Simulation summary

Task: estimate the r2SCAN meta-GGA result for LaTaVGe2 (space group I-4m2).
Answer: largest sphere-integrated spin magnetic moment 1.12 μ_B

Task: estimate the r²SCAN+rVV10 result for KAgOsBr6 (space group P312).
Answer: largest sphere-integrated spin magnetic moment 1.19 μ_B

Q: What does r²SCAN+U give for Cu2InRuO6 (space group C2/c)?
A: The largest sphere-integrated spin magnetic moment is 1.30 μ_B and the energy change from the most favourable altermagnetic order to the most favourable competing order is -50 meV per magnetic atom.

Task: estimate the r2SCAN meta-GGA result for V2Pd6Au (space group Fmmm).
Answer: largest sphere-integrated spin magnetic moment 1.72 μ_B

Task: estimate the r2SCAN meta-GGA result for PdGaRhO6 (space group P42nm).
Answer: largest sphere-integrated spin magnetic moment 0.71 μ_B and energy change from the most favourable altermagnetic order to the most favourable competing order -7.2 meV per magnetic atom

Task: estimate the r2SCAN meta-GGA result for V2Cr13 (space group P-1).
Answer: largest sphere-integrated spin magnetic moment 2.46 μ_B

Q: What does r²SCAN+U give for Ba2LaFe3O8 (space group P4/mmm)?
A: The largest sphere-integrated spin magnetic moment is 3.88 μ_B.

Task: estimate the r2SCAN meta-GGA result for ScMnZn11 (space group C2/m).
Answer: largest sphere-integrated spin magnetic moment 3.55 μ_B

Q: What does r²SCAN+rVV10 give for La5Fe2Te2 (space group Cmce)?
A: The largest sphere-integrated spin magnetic moment is 2.73 μ_B and the energy change from the most favourable altermagnetic order to the most favourable competing order is -60 meV per magnetic atom.

Experimentally, Fe2O3 (α, R-3c) has an ordered moment of 4.9 μB (for Fe, 4.2 K).
Q: What does r²SCAN+U give for Rh2O3(II)-type Fe2O3?
A: The largest sphere-integrated spin magnetic moment is 3.90 μ_B, the average spin splitting within 1 eV below the valence band maximum is 0.043 eV and the mean spin splitting ⟨ΔEs⟩ of the empty bands (lowest 1 eV) is 0.016 eV.

Q: What does r²SCAN+U give for Mn2VSbO6 (space group P21/c)?
A: The largest sphere-integrated spin magnetic moment is 4.20 μ_B and the energy change from the most favourable altermagnetic order to the most favourable competing order is -3.4 meV per magnetic atom.

Q: What does r2SCAN meta-GGA give for MnRhPtZn (space group F-43m)?
A: The largest sphere-integrated spin magnetic moment is 3.93 μ_B.

Measurements on CuV2O6 (P-1) find an ordered moment of 0.72 μB (for Cu, assuming one of two possible magnetic structures, extrapolated to 0 K, by neutron diffraction, on a powder).
Q: What does r²SCAN+U give for CuV2O6 (space group C2/c)?
A: The largest sphere-integrated spin magnetic moment is 0.73 μ_B.

Task: estimate the r2SCAN meta-GGA result for Na5Co2S4Br (space group I4mm).
Answer: largest sphere-integrated spin magnetic moment 2.27 μ_B, average spin splitting within 1 eV below the valence band maximum 0.004 eV, mean spin splitting ⟨ΔEs⟩ of the empty bands (lowest 1 eV) 0.009 eV and energy change from the most favourable altermagnetic order to the most favourable competing order 2.9 meV per magnetic atom

Task: estimate the r2SCAN meta-GGA result for ScNbFe2 (space group Fm-3m).
Answer: largest sphere-integrated spin magnetic moment 1.78 μ_B

Task: estimate the r2SCAN meta-GGA result for LaMn5Ge3 (space group Cmcm).
Answer: largest sphere-integrated spin magnetic moment 3.63 μ_B and energy change from the most favourable altermagnetic order to the most favourable competing order -4.7 meV per magnetic atom

When SrLaCrO4 (tetragonal K2NiF4-type layered perovskite, I4/mmm) is measured, the ordered moment is 2.25 μB (single crystal, for Cr, 4 K, single-crystal neutron diffraction).
Q: What does r²SCAN+U give for SrLaCrO4 (space group I4mm)?
A: The largest sphere-integrated spin magnetic moment is 2.32 μ_B.

Q: What does r2SCAN meta-GGA give for Sr6NbO8 (space group Fm-3m)?
A: The largest sphere-integrated spin magnetic moment is 0.42 μ_B.

Task: estimate the r²SCAN+U result for SrCaMnTiO6 (space group P4mm).
Answer: largest sphere-integrated spin magnetic moment 2.50 μ_B

Task: estimate the r2SCAN meta-GGA result for La12Fe3In2 (space group I4/mmm).
Answer: largest sphere-integrated spin magnetic moment 2.93 μ_B

Q: What does r2SCAN meta-GGA give for VMnAlB2 (space group Amm2)?
A: The largest sphere-integrated spin magnetic moment is 2.57 μ_B.

Q: What does r2SCAN meta-GGA give for GdCu2ScO2Se2 (space group P4mm)?
A: The largest sphere-integrated spin magnetic moment is 6.84 μ_B.

Task: estimate the r2SCAN meta-GGA result for Ba3ZnRu2O9 (space group P63/mmc).
Answer: largest sphere-integrated spin magnetic moment 1.41 μ_B and energy change from the most favourable altermagnetic order to the most favourable competing order -21 meV per magnetic atom

Q: What does r²SCAN+U+rVV10 give for WBr2Cl2 (space group C2/m)?
A: The largest sphere-integrated spin magnetic moment is 1.21 μ_B.

Q: What does r2SCAN meta-GGA give for ZrFe2CP (space group Cmcm)?
A: The largest sphere-integrated spin magnetic moment is 1.71 μ_B and the energy change from the most favourable altermagnetic order to the most favourable competing order is -44 meV per magnetic atom.

Q: What does r2SCAN meta-GGA give for Y2MgIrO6 (space group P21/c)?
A: The largest sphere-integrated spin magnetic moment is 0.46 μ_B and the energy change from the most favourable altermagnetic order to the most favourable competing order is -3.2 meV per magnetic atom.

Task: estimate the r²SCAN+U result for Na2Np2O7 (space group P21/c).
Answer: largest sphere-integrated spin magnetic moment 0.86 μ_B and energy change from the most favourable altermagnetic order to the most favourable competing order -3.2 meV per magnetic atom

Task: estimate the r2SCAN meta-GGA result for VCr3Pd12 (space group P4/mmm).
Answer: largest sphere-integrated spin magnetic moment 3.47 μ_B

Task: estimate the r2SCAN meta-GGA result for Mn2Pd3Au2 (space group C2/m).
Answer: largest sphere-integrated spin magnetic moment 4.20 μ_B

Q: What does r²SCAN+U give for CuAs2O6 (space group C2/c)?
A: The largest sphere-integrated spin magnetic moment is 0.77 μ_B.

Q: What does r²SCAN+U+rVV10 give for TiBrCl (space group Pmn21)?
A: The largest sphere-integrated spin magnetic moment is 1.55 μ_B and the energy change from the most favourable altermagnetic order to the most favourable competing order is -20 meV per magnetic atom.

Q: What does r²SCAN+U give for BaCo(CO3)2 (space group P-1)?
A: The largest sphere-integrated spin magnetic moment is 2.64 μ_B.